DFT results

According to DFT-PBEsol, NaZn4As3 [R-3m] (-1.6% uniaxial strain along [11-20]) has a volume per atom of 20 Å^3/atom. Experiment gives unstrained NaZn4As3 (R-3m) a volume of 20.61 Å³/atom (200 K, diffraction).

According to DFT (r2SCAN), orthorhombic CoAuInSb [Pmn21] has a volume per atom of 20 Å^3/atom.

According to DFT-PBEsol, orthorhombic InGa3AsSb3 [Amm2] (remark: doubtful: two programs disagree under PBEsol) has a volume per atom of 29 Å^3/atom.

According to PET-MAD-S 1.6 (machine-learned potential), tetragonal BaPd2Sb2 [I4/mmm] (+2.4% uniaxial deformation along [100]) has a volume per atom of 25 Å^3/atom.

At the HSE06+D3 level, monoclinic C3H2F6O4S2 [P21] (at p = 2 GPa) shows a volume per atom of 11 Å^3/atom. Measurements on C3H2F6O4S2 (P21) at ambient pressure find a volume of 13.13 Å³/atom (294 K, diffraction).

At the DFT (r2SCAN) level, Ni3Co [P63/mmc] (+1.2% biaxial strain in the (0001) plane) shows a volume per atom of 11 Å^3/atom.

At the DFT-PBEsol level, wurtzite HgS shows a volume per atom of 26 Å^3/atom. In the lab, HgS (F-43m) shows a volume of 25.05 Å³/atom (diffraction).

According to DFT-PBEsol, Nb3In [Pm-3n] has a volume per atom of 18 Å^3/atom. In the lab, it shows a volume of 18.64 Å³/atom (diffraction).

At the BEEF-vdW level, trigonal VWZn [P3m1] shows a volume per atom of 15 Å^3/atom.

At the GFN1-xTB (tight binding) level, Bi6Se4S2Te3 [C2/m] shows a volume per atom of 26 Å^3/atom.

At the DFT (r2SCAN) level, monoclinic Rb4ZnCdPbSn [Cm] shows a volume per atom of 41 Å^3/atom.

At the PET-OMat-S (machine-learned potential) level, tetragonal Ru2Co11NiZn2 [I4/mmm] (+2% isotropic strain within the (001) plane) shows a volume per atom of 12 Å^3/atom.

According to MACE-MPA-0 (machine-learned potential), triclinic InAl2B2As5 [P1] (ordered P1 structure with 50% unlike-atom pairs) has a volume per atom of 20 Å^3/atom.

According to DFT-PBEsol, Co5Al7 [Amm2] has a volume per atom of 12 Å^3/atom.

At the PET-OMat-S (machine-learned potential) level, orthorhombic Mg2ZnP2 [Ibam] shows a volume per atom of 18 Å^3/atom.

At the OFR2 level, Ta7Ir [Pm-3] shows a volume per atom of 17 Å^3/atom.

At the rev-vdW-DF2 level, Al2B4N5P [P3m1] shows a volume per atom of 12 Å^3/atom.

According to DFT-PBEsol, CdHg3Zn3Te7 [R3m] has a volume per atom of 32 Å^3/atom.

At the PET-OMAD-S+D3(BJ) (machine-learned potential) level, W4Se5S3 [Cm] (+1.5% uniaxial strain along [010]) shows a volume per atom of 18 Å^3/atom.

At the DFT (r2SCAN) level, AlNbC2 [P4/mmm] shows a volume per atom of 11 Å^3/atom.

According to DFT (r2SCAN), orthorhombic Cu2SnS2Te [Imm2] has a volume per atom of 23 Å^3/atom.

At the rVV10 level, tetragonal GeCl4 [I-42m] (at p = 6 GPa) shows a volume per atom of 22 Å^3/atom. As measured, GeCl4 (P21/c) at ambient pressure has a volume of 29.76 Å³/atom (193 K, diffraction).

According to MACE-MPA-0 (machine-learned potential), monoclinic Sc3PSe2 [C2/c] has a volume per atom of 20 Å^3/atom.

At the WC level, CrB-type ScSi [Cmcm] (+3% isotropic strain within the (100) plane) shows a volume per atom of 18 Å^3/atom.